DFT results

| compound | symmetry | expt. | theory | B0 [GPa] |
|---|---|---|---|---|
| manganese diboride (MnB2) | R-3m | MnB2 (P6/mmm): bulk modulus = 169.9 GPa (powder, X-ray diffraction in a diamond anvil cell) | DFT-r2SCAN | 185 |
| V7Mn8Ge | Pm-3m | - | DFT-r2SCAN | 95 |
| Y3Si6N11 | P4bm | - | DFT-r2SCAN | 153 |
| KSr2Ti2OsO9 | P21/m | - | r²SCAN+U | 187 |
| WFe3Co8Ga4 | P4/mmm | - | DFT-r2SCAN | 197 |
| Zn2GaAsN4 | I-42m | - | DFT-r2SCAN | 183 |
| CuTiS2 | P3m1 | - | DFT-r2SCAN | 99 |
| Tl2PbIn2Te3 | I4cm | - | r²SCAN+rVV10 | 32 |
| dry ice (carbon dioxide) | - | bulk modulus = 8 GPa (from measured speeds of sound) | r²SCAN+rVV10 | 13 |
| Mn2SiN | P6_3/mmc | - | DFT-r2SCAN | 108 |
| yttrium orthoborate (YBO3) | Pnma | YBO3 (monoclinic pseudo-vaterite, C2/c): bulk modulus = 164 GPa (high-pressure powder XRD) | DFT-r2SCAN | 61 |
| lead dibromide (PbBr2) | Fm-3m | - | DFT-r2SCAN | 36 |
| TiW3Mn4 | P-4m2 | - | DFT-r2SCAN | 130 |
| LiAgFeNbO5 | Cmc2_1 | - | DFT-r2SCAN | 113 |
| Mg3V7Si5O20 | C2/m | - | r²SCAN+U | 198 |
| AgAu4Zn2Al | P4/mmm | - | r²SCAN+rVV10 | 141 |